DFT results

## monoclinic bismuth scandium oxide
r2SCAN+rVV10 results
mass per unit volume: 7.40 g/cc
formation energy ΔE$_{cp}$ relative to the most competing phases: 19 meV per atom
crystal binding energy relative to isolated atoms: 5.67 eV per atom

## F$_{2}$IrN$_{4}$ (space group I4$_{1}$/a)
r2SCAN+rVV10 results
V/N: 14.9 Å³/atom

## Bi2CdO4 (space group P42/mbc)
r2SCAN+rVV10 results
V/N: 17.9 Å³/atom
measured: Bi2CdO4 (I41/amd): volume 17.49 Å³/atom (293 K, diffraction)

## RaAcS2 (space group R-3m), (0001) surface
r2SCAN meta-GGA results
WF: 2.56 eV

## MgRhSb (100) surface (space group F$\bar{4}$3m)
r2SCAN+rVV10 results
WF: 4.05 eV

## NiO$_{7}$Se$_{2}$ (space group P$\bar{1}$)
r2SCAN+U+rVV10 results
mass per unit volume: 4.02 g/cc
formation energy ΔE$_{cp}$ relative to the most competing phases: 44 meV per atom

## Be9C3N2 (space group Immm), neutral N vacancy, N-rich
r2SCAN meta-GGA results
formation energy: 5.16 eV

## orthorhombic barium diiodide (space group Pnma)
derived from HSE06, and from the study of self-trapping (r2SCAN, with the carrier's self-interaction removed), with any spin-orbit correction results
computed band gap (including any spin-orbit correction) minus the self-trapped hole level depth: 2.17 eV